tetragonal GaSb (gallium antimonide) [P42/mnm] by r2SCAN+rVV10 -> m* of holes parallel to the (001) plane 0.31 m_e, hole eff. mass (c direction) 0.63 m_e [lab value: GaSb (F-43m): hole mass 0.28 mₑ (of the heavy holes); GaSb (cubic, F-43m): hole mass 0.4 m_e]
Sc2Te3 [P21/m] by r2SCAN+rVV10 -> m_h* (∥ b) 0.28 m_e, hole effective mass along a direction 15° from [101] 0.38 m_e, hole effective mass along a direction 6° from [10−1] 0.53 m_e
SrCl2·6H2O [P321] by r2SCAN+rVV10 -> m* of holes parallel to the (001) plane 23 m_e, hole eff. mass (c direction) 1.1 m_e
orthorhombic AuGd4LiO8 [Cmmm] by DFT-r2SCAN -> hole eff. mass (c direction) 1.6 m_e, a-axis hole effective mass 1.7 m_e
monoclinic C2LiNa5Ni2O14P2 [Pm] by r2SCAN+U -> a-axis hole effective mass 15 m_e
C18H12Cl2N2O4 [P-1] by r2SCAN+rVV10 -> m* of holes at 2° from the a-axis 9.5 m_e, hole effective mass along a direction 2° from [01−1] 49 m_e
monoclinic BaRb2Se4Zn2 [C2/m] by r2SCAN+rVV10 -> m_h* (∥ b) 0.40 m_e, hole effective mass m_h* at 8° from [001] 3.0 m_e, hole eff. mass (8° from bc-plane normal) 8.3 m_e
orthorhombic MgP2 [Cmce] by DFT-r2SCAN -> m_h* (∥ b) 0.52 m_e, a-axis hole effective mass 0.70 m_e, hole eff. mass (c direction) 1.2 m_e
rhombohedral AgIrTe2 [R-3m] by r2SCAN+rVV10 -> m* of holes parallel to the (001) plane 1.5 m_e, hole eff. mass (c direction) 1.1 m_e
triclinic C4H10TeS2Br4 [P1] by r2SCAN+rVV10 -> hole effective mass along a direction 25° from [011] 2.8 m_e, hole effective mass along a direction 11° from [1−11] 7.0 m_e, hole effective mass along a direction 21° from [110] 13 m_e
orthorhombic Ce2O6Th [Immm] by DFT-r2SCAN -> m_h* (∥ b) 1.3 m_e, a-axis hole effective mass 1.5 m_e, hole eff. mass (c direction) 2.3 m_e
tetragonal Br4F2Rb2Ti [I4/mmm] by r2SCAN+rVV10 -> m* of holes parallel to the (001) plane 0.79 m_e, hole eff. mass (c direction) 21 m_e
rhombohedral Bi3S8Tl3U [R-3m] by r2SCAN+rVV10 -> m* of holes parallel to the (001) plane 31 m_e
monoclinic MgO6Sr2Te [C2/m] by DFT-r2SCAN -> m_h* (∥ b) 1.3 m_e, hole eff. mass (c direction) 1.5 m_e, hole effective mass along a* 4.8 m_e
rhombohedral Cr2O6SnZn [R3] by r2SCAN+U -> m* of holes parallel to the (001) plane 5.8 m_e, hole eff. mass (c direction) 2.8 m_e
rhombohedral CoGaLa2O6 [R-3] by r2SCAN+U -> m* of holes parallel to the (001) plane 4.9 m_e, hole eff. mass (c direction) 2.9 m_e
orthorhombic Bi2CsPb2Rb [Imm2] by r2SCAN+rVV10 -> m_h* (∥ b) 0.10 m_e, hole eff. mass (c direction) 3.5 m_e
monoclinic Ac2MgS6Ti [C2/m] by DFT-r2SCAN -> m_h* (∥ b) 0.25 m_e, hole eff. mass (9° from bc-plane normal) 0.96 m_e, hole effective mass m_h* at 9° from [001] 2.5 m_e
triclinic Cs2H2O14P4Si [P-1] by DFT-r2SCAN -> m_h* (∥ b) 2.4 m_e, m* of holes at 23° from the a-axis 32 m_e
tetragonal CoNpO6Rb2 [I4/mmm] by r2SCAN+U -> m* of holes parallel to the (001) plane 1.5 m_e
tetragonal AuCl4Tl2 [P4/mmm] by r2SCAN+rVV10 -> m* of holes parallel to the (001) plane 3.4 m_e
tetragonal BaCu2F8 [I-4] by DFT-r2SCAN -> hole eff. mass (c direction) 29 m_e
monoclinic As2O6TiZn [Cm] by DFT-r2SCAN -> m* of holes at 2° from the a-axis 4.2 m_e, m_h* (∥ b) 10 m_e, hole effective mass at 2° from the normal to the ab plane 26 m_e
C22H12F8N6NiO2 [P-1] by r2SCAN+rVV10 -> a-axis hole effective mass 3.2 m_e
PtSO4 [C2/c] by DFT-r2SCAN -> hole effective mass at 10° from the normal to the ab plane 2.2 m_e, m_h* (∥ b) 4.8 m_e, m* of holes at 10° from the a-axis 6.1 m_e
orthorhombic CdCu2Se2SiTe2 [Fmm2] by r2SCAN+rVV10 -> a-axis hole effective mass 0.26 m_e, hole eff. mass (c direction) 0.77 m_e, m_h* (∥ b) 3.7 m_e
monoclinic Br3ClTh [C2/m] by r2SCAN+rVV10 -> m* of holes at 19° from the a-axis 0.99 m_e, m_h* (∥ b) 1.2 m_e, hole effective mass at 19° from the normal to the ab plane 4.4 m_e
monoclinic Cl6InNa5 [C2/m] by r2SCAN+rVV10 -> [101] hole mass 1.6 m_e, m_h* (∥ b) 20 m_e, [10−1] hole mass 42 m_e
monoclinic AsFe2P3 [Pm] by DFT-r2SCAN -> m* of holes at 23° from the a-axis 1.3 m_e, hole effective mass along a direction 18° from [101] 1.8 m_e, m_h* (∥ b) 2.2 m_e
monoclinic CrF5Zn [P21/c] by r2SCAN+U -> hole effective mass at 4° from the normal to the ab plane 14 m_e, m_h* (∥ b) 15 m_e, m* of holes at 4° from the a-axis 23 m_e
orthorhombic FeSeO4 (iron(II) selenate) [Pmn21] by r2SCAN+U -> a-axis hole effective mass 23 m_e, hole eff. mass (c direction) 25 m_e
triclinic Cl8Cu2KTc [P-1] by r2SCAN+rVV10 -> hole effective mass along a direction 11° from [10−1] 3.6 m_e, m* of holes at 19° from the a-axis 13 m_e, hole effective mass perpendicular to the ac plane 35 m_e